Calculated properties

compound; symmetry; case; measured; functional; remark; volume [Å³/atom]
tetragonal OSb2Sr4; I4mm, #107; -; -; SevenNet-0+D3(BJ) (machine-learned potential); doubtful; 29.7
tetragonal Ga2GeS; I-42d, #122; under 4 GPa pressure; -; DFT-r2SCAN; -; 20.9
orthorhombic O4WY; Cmmm, #65; -1% biaxial strain parallel to (001); -; BEEF-vdW; -; 13.2
orthorhombic Al2AsIn2N3; Pmm2, #25; -; -; DFT-HSE06; -; 15.3
tetragonal Ag4PdPtY6; I4/mmm, #139; -; -; DFT-HSE06; -; 23.2
monoclinic Cs2H2S; C2/c, #15; -; -; DFT-PBEsol; -; 25.7
monoclinic ordered Ba0.25Ca0.75ZnGe; C2/m, #12; -; -; DFT-PBEsol; -; 22.4
InCu2Ga3O6; C2/m; -; -; MACE-MPA-0 (machine-learned potential); -; 12.1
Li3Tl; Fm-3m; -; volume 18.55 Å³/atom (diffraction); rev-vdW-DF2; -; 18.6
C-type lutetium disilicate; -; under 4 GPa pressure; Lu2Si2O7 (C2/m) at ambient pressure: volume 12.51 Å³/atom (293 K, diffraction); DFT-PBEsol; -; 12.2
hexagonal BaGa2Ni3; P6/mmm, #191; -; -; MACE-MPA-0 (machine-learned potential); -; 17.1
cubic AlMnNiW; F-43m, #216; -; -; rMS-RPBEl; -; 12.6
wurtzite magnesium telluride; P63mc, #186; -; volume 33.00 Å³/atom (diffraction); DFT-HSE06; -; 33.7
tetragonal ordered NiAl0.5Ga0.5; P4/mmm, #123; -; -; r2SCAN+rVV10; -; 11.7
tetragonal ordered W0.5Mo0.5Pt; I4/mmm, #139; -; -; DFT-r2SCAN; -; 15.2
tetragonal Na3Pd; I4/mmm, #139; -; -; DFT-PBEsol; -; 22.6